DFT results

Compound	Symmetry	Functional	Result	measured
cubic Si1 Ta1	Pm-3m	MACE-MPA-0 (machine-learned potential)	formation energy -0.1 eV per atom	-
CaZn2As2	P-3m1	PET-OMAD-S+D3(BJ) (machine-learned potential)	atomic volume 19 Å3/atom	volume = 21.03 Å³/atom (diffraction)